Calculated properties

* silica (SiO2) (Pna2_1): BKS (force field) (remark: doubtful: it relaxed to a cell whose proportions differ from the given one's by over 8%; without LO-TO splitting) maximum zone-center phonon frequency (no LO-TO splitting) 1269 1/cm [experimental value: SiO2 (rutile (stishovite), P42/mnm): highest zone-centre phonon 967 cm⁻¹ (Raman scattering)]
* theta-tantalum nitride, +1.5% equibiaxial strain in (0001): LDA volume 10.7 Å^3/atom [experimental value: unstrained TaN (P-6m2): volume 10.78 Å³/atom (diffraction)]